Calculated properties

(100)-oriented AlIn$_{4}$P$_{5}$ surface (Imm2), 8.3 Å film by PBE+D3 -> electron affinity (EA) 3.81 eV
AgCuIn4 (I422) by DFT-PBE -> DOS near E$_{F}$ (about ±0.4 eV) 0.403 states/eV per atom
SnSi$_{5}$Ge$_{5}$C (Cm) by DFT-PBEsol -> enthalpy of formation 0.12 eV atom⁻¹
monoclinic VPtSe2Te2 (#8) by optB88-vdW (remark: doubtful: it includes the strain energy of another functional's geometry) -> enthalpy of formation -0.40 eV atom⁻¹
LaPO4 (I41/amd), N substituting for O, 1 in 24 by DFT-PBE -> total spin magnetic moment of the cell 1 μ_B, maximum local spin moment 0.460 μ_B
Na2Te (Fm-3m), (110) surface, 10.2 Å film by DFT-PBE -> ionization potential 4.67 eV
SiSn (Cm), neutral tin vacancy (V$_{\mathrm{Sn}}$) (site 5 of 5), 30-atom cell by DFT-PBEsol -> DOS near E$_{F}$ (about ±0.4 eV) 0.216 states/eV per atom
CrTaO$_{4}$ (chromium tantalate) (Cmmm), tungsten-for-tantalum substitution (W$_{\mathrm{Ta}}$), 1 in 4 by DFT-PBEsol -> DOS near E$_{F}$ (about ±0.4 eV) 0.196 states/eV per atom, spin polarization ratio near the Fermi energy 47.64 %, total spin magnetic moment of the cell 12.07 μ_B, maximum local spin moment 2.742 μ_B
(110)-oriented CaSrTe$_{2}$ surface (P4/mmm), 9.7 Å film by DFT-r2SCAN -> surface energy 0.33 J m-2
CrB2, (11-20) film, about 7 Å thick, with V for the outermost Cr by DFT-PBEsol -> mean nearest-neighbour (NN) spacing 1.867 Å, z$_{max}$ − z$_{min}$ of the atomic positions 6.022 Å, distance from a substituent to the closest unsubstituted atom of the slab 2.163 Å
w-boron nitride (P6$_{3}$mc) by HSE06@PBE -> calculated energy gap 6.58 eV [expt.: BN (hexagonal, P63/mmc): band gap 6.4 eV (approximate)]
Zn$_{2}$SSe (P3m1), neutral oxygen interstitial defect (O$_{\mathrm{i}}$), 36-atom cell by PW91 -> calculated max. energy gap near E$_{F}$ 1.678 eV, calculated HOMO-LUMO energy gap ΔE$_{HL}$ 1.678 eV
(11$\bar{2}$0)-oriented AlLiPI surface (R3m), 6.3 Å film by MACE-MPA-0 (machine-learned potential) (remark: doubtful: the cells may differ in a second way, such as a distortion that only some of them made, so their differences needn't come from the stated change) -> surface energy -0.16 J m-2
GaInO$_{3}$ (R3c) by DFT-r2SCAN -> average volume per atom 11.0 Å³ per atom [expt.: GaInO3 (P63/mmc): volume 11.42 Å³/atom (diffraction)]
Ni$_{2}$BaP$_{2}$ (I4/mmm) by WC -> DOS near E$_{F}$ (about ±0.2 eV) 0.732 states/eV per atom
(110)-oriented TaTiSi$_{4}$ surface (F222), 6.2 Å film by DFT-PBE -> DOS near E$_{F}$ (about ±0.2 eV) 0.641 states/eV per atom
GeC (germanium carbide) (P$\bar{6}$m2), atomically thin sheet, 3 layers by rev-vdW-DF2 -> mean nearest-neighbour (NN) spacing 1.866 Å, mean interlayer spacing ⟨d⟩ 3.522 Å
(110)-oriented vacancy-ordered double perovskite cesium tin(IV) chloride surface, 7.3 Å film by HSE06@PBE -> electron affinity (EA) 3.90 eV
HfNF (Pmn2$_{1}$) by optB88-vdW (remark: doubtful; without LO-TO splitting) -> highest optical phonon frequency at Γ 861 cm-1
(11$\bar{2}$0)-oriented Ge$_{2}$SiC surface (P3m1), 8.8 Å film by DFT-r2SCAN (remark: doubtful: the gap is so narrow that the bands may be crossed or inverted) -> calculated energy gap 0.04 eV
Si$_{6}$Ge$_{5}$Sn (P3m1) by LAK -> calculated max. energy gap near E$_{F}$ 0.358 eV, calculated HOMO-LUMO energy gap ΔE$_{HL}$ 0.358 eV
IrTiO$_{4}$ (Cmmm) by SevenNet-0 (machine-learned potential) -> incompressibility 221 GPa
AlSe (aluminum monoselenide) (C2/m) by r²SCAN+D3(BJ) -> average volume per atom 26.3 Å³ per atom
LaTaO$_{4}$ (lanthanum tantalate) (P2/c) by BLYP -> calculated energy gap 3.79 eV